Calculated properties

1. TlI, freestanding sheet: PBEsol computed band gap 2.68 eV
2. orthorhombic HfTiS4 in #65, (010) slab, 16.8 Å film: PBEsol (remark: doubtful: the gap is so narrow that the bands may be crossed or inverted) computed band gap 0.04 eV
3. orthorhombic CdBrCl in #25: GW (G0W0 from LDA) computed band gap 4.33 eV
4. tetragonal Bi2O2S in #139, (101) slab, 11.1 Å film: r²SCAN computed band gap 2.07 eV
5. tetragonal SrPd2As2 in #129, (100) slab, 9.0 Å film: optB86b-vdW computed band gap 0.00 eV; vs experimental value: bulk SrPd2As2 (I4/mmm): band gap 0 eV (a metal, no gap)
6. monoclinic Sb4Se3Te3 in #6, freestanding sheet, 1 layer: HSE06 computed band gap 1.10 eV; vs experimental value: bulk Sb2Se1.5Te1.5 (alloy): optical gap 0.09 eV (optical properties)
7. monoclinic TaNSe in #14: PBEsol computed band gap 0.00 eV
8. trigonal CdHgSTe in #156, (11-20) slab, 6.6 Å film: LDA computed band gap 1.33 eV
9. orthorhombic TlInPb2I6 in #38: HSE06 computed band gap 2.62 eV
10. triclinic PdBiSb in #2, (100) slab, 8.0 Å film: PBE computed band gap 0.00 eV
11. TaW2S6, freestanding sheet: r²SCAN computed band gap 0.00 eV
12. orthorhombic SbAsTa2O8 in #34: HSE06 (remark: doubtful: the step to a band edge, which was taken from another method's bands, may not hold here) computed band gap 4.18 eV
13. theta-Al2O3, (100) slab, 22.9 Å film: HSE06@PBE computed band gap 6.16 eV; vs experimental value: bulk Al2O3 (θ, C2/m): band gap 7.4 eV
14. monoclinic SnGe2O6 in #15: LDA computed band gap 2.22 eV
15. ScInAlGaN4 in P2/m: LDA computed band gap 0.62 eV
16. Tl3AsSeS2 in Cm: r²SCAN computed band gap 1.27 eV
17. orthorhombic GaAl2N3 in #44, (010) slab, 4.7 Å film: PBEsol computed band gap 1.52 eV; vs experimental value: GaAl2N3 (alloy, P63mc): band gap 4.87 eV (film, optical transmittance and reflectance)
18. orthorhombic Sr2OI2 in #72: LDA computed band gap 3.01 eV
19. Zr3N2 in R-3c: revPBE computed band gap 0.00 eV
20. rhombohedral In2TeSe in #160: r2SCAN+D3(BJ) computed band gap 0.52 eV
21. orthorhombic Zn2SSe in #26, (010) slab, 6.7 Å film: PBE0@PBE (remark: doubtful: differences from other cells or methods may come from unequal k-meshes, smearings or other settings) computed band gap 3.65 eV
22. antifluorite Na2O, (111) slab, 9.6 Å film: HSE06@PBE computed band gap 2.99 eV
23. monoclinic Hf3SSe3Te2 in #8: rev-vdW-DF2 computed band gap 0.00 eV
24. monoclinic AlCl3 in #12: HSE06 computed band gap 6.53 eV